First-principles data

| Formula | Space group | Functional | Volume per atom [A^3/atom] | measured |
|---|---|---|---|---|
| MoPO4 | Amm2 | PBE | 11.3 | - |
| ThNiSi2 | Cmcm | r2SCAN | 17.3 | - |
| CaSc2O4 | Cmcm | r2SCAN | 11.8 | CaSc2O4 (Pnma): volume 11.80 Å³/atom (diffraction) |
| CoFeVO5 | C2/m | r2SCAN+U | 12.9 | - |
| Nb5Al4C8 | R-3m | r2SCAN | 11.2 | - |
| KBaMn4As4 | P4/mmm | r2SCAN | 23.1 | - |
| B-Ta2O5 | C2/c | HSE06 | 12.0 | Ta2O5 (Pmmm): volume 12.73 Å³/atom (diffraction) |
| BaB2S4 | Cc | PBE | 22.2 | volume 20.99 Å³/atom (diffraction) |
| Rb2SnH6 | Fm-3m | r2SCAN | 17.4 | - |
| SmHS2 | P21/m | r2SCAN | 20.3 | - |
| cubic perovskite RbMgF3 | Pm-3m | PBE | 14.1 | - |
| KMoP2Se7 | C2 | r2SCAN | 29.1 | - |